Computed values

Within PBE+D2, MnCdSSe (space group P3m1, trigonal) (FM spin arrangement) is found to have a largest atomic spin magnetic moment of 4.155 Bohr magnetons. Zn2Co9La (space group R-3m, rhombohedral) was studied in GGA-PBE, where its a equals 4.899 Å and its c-axis length equals 23.23 Å. A free-standing 2D crystal of PtSnS2Se2 was studied in WC, where its conduction band minimum below the vacuum level equals 4.7 eV. Within GGA-PBEsol, BaSr2Ti3O9 (space group Cmmm) (remark: doubtful) is found to have a hole effective mass (harmonic mean over directions) of 1.101 mₑ. Within GGA-PBE, tetragonal cesium superoxide (space group I4/mmm, tetragonal) (at 0.5 gigapascals) is found to have a volume change of -2.607 %. Within PET-OMAD-S (machine-learned potential), Nb3Zr2C2N3 (space group Cm, monoclinic) is found to have a lowest optical-branch frequency at the BZ center (negative for an imaginary mode) of 132.2 1/cm. Within HSE06@PBE, magnesium orthosilicate (space group Fd-3m, cubic) (+2% strain along the [001] axis, no transverse cell relaxation) is found to have a calculated band gap of 6.7 eV. In experiments on unstrained Mg2SiO4 (forsterite, Pnma), the band gap is 8.7 eV (300 K, normal-incidence specular reflectance). Ta2O5 (space group Cmmm) (+3% uniaxial strain along [100]) was studied in r2SCAN meta-GGA, where its cell volume per atom equals 14 A^3/atom. As measured, unstrained Ta2O5 (Pmmm) has a volume of 12.73 Å³/atom (diffraction). Within MACE-MPA-0+D3(BJ) (machine-learned potential), Zn3CaO4 (space group Amm2, orthorhombic) (+2% (010) biaxial strain, out-of-plane dimension fixed) is found to have an E_strained − E_unstrained of 8.915 meV per atom and a mean in-plane normal stress in the tension-positive convention of 4.921 GPa. Within HSE06@PBE, 2H-WSSe (+2% (0001) biaxial strain, out-of-plane dimension fixed) is found to have a calculated band gap of 1.3 eV. Measurements on WSSe (P3m1) find an optical gap of 1.84 eV (film, 1 layer, photoluminescence band centre). Within PET-MAD-S 1.6+D3(BJ) (machine-learned potential), zircon-type yttrium arsenate (+1.6% strain along the [100] axis, no transverse cell relaxation) is found to have an E_strained − E_unstrained of 2.470 meV per atom and a uniaxial stress σ (positive in tension) of 3.687 GPa. NbTiCN (space group P-6m2, hexagonal) was studied in r2SCAN meta-GGA, where its cell volume per atom equals 12 A^3/atom. Within GGA-PBEsol, molybdenum diboride (space group P6_3/mmc, hexagonal) (uniaxially strained by +0.75% along [1-100]) is found to have a DOS near E_F (about ±0.4 eV) of 0.279 states/eV per atom, an E_strained − E_unstrained of 0.782 meV per atom and a uniaxial stress σ (positive in tension) of 4.021 GPa. Within GGA-PBE, magnesium tin nitride (space group P3m1, trigonal) (ε_biax = +1.6% in the (11-20) plane) is found to have a cell volume per atom of 15 A^3/atom. Within GGA-PBE, V3Ti3C2N4 (space group C2/m, monoclinic) is found to have an E_f of -1.2 eV/atom. Within GGA-PBE, In4AuNi6Pd (space group Pmm2, orthorhombic) (ε_biax = +1.6% in the (001) plane) is found to have a DOS near E_F (about ±0.4 eV) of 0.774 states/eV per atom, an E_strained − E_unstrained of 4.644 meV per atom and a mean in-plane normal stress in the tension-positive convention of 2.570 GPa. Within LAK, SrKCO3F (space group P-6m2, hexagonal) is found to have a calculated band gap of 4.2 eV. Measurements on it find an optical gap of 6.36 eV (single crystal, UV transmission cut-off wavelength). TiSiC2 (space group P3m1) was studied in DFT-LDA, where its hole effective mass (harmonic mean over directions) equals 1.243 mₑ. Sn3Sr2BaO9 (space group P4/mmm, tetragonal) (uniaxially strained by +2.4% along [110]) was studied in GGA-PBEsol, where its E_strained − E_unstrained equals 5.266 meV per atom and its uniaxial stress σ (positive in tension) equals 5.323 GPa. Within r2SCAN+rVV10, MnZrO2Br2 (space group Pmm2) is found to have a largest atomic spin magnetic moment of 4.480 Bohr magnetons. Within PET-OMat-S (machine-learned potential), PtNi3GeSi3 (space group Pm) is found to have a cell volume per atom of 13 A^3/atom. CoFeB2 (space group P2_1/m, monoclinic) (uniaxially strained by +4.5% along [001]) was studied in revPBE, where its net magnetic moment μ equals 0.3 Bohr magnetons per atom. Within GGA-PBE, wurtzite cadmium telluride (space group P6_3mc, hexagonal) (uniaxially strained by +1% along [1-100]) (remark: without LO-TO splitting) is found to have a maximum zone-center phonon frequency (no LO-TO splitting) of 138 1/cm. In experiments on unstrained CdTe (F-43m), the highest zone-centre phonon is 141 cm⁻¹ (Raman scattering). Hg2Cd3Te5 (space group R3m, rhombohedral) was studied in GGA-PBE, where its isotropic shear modulus μ (Hill approximation) equals 12.60 GPa, its VRH Young's modulus equals 33.72 GPa, its C11 equals 55.23 GPa, its C12 equals 26.54 GPa, its C13 equals 22.61 GPa and its C33 equals 57.94 GPa.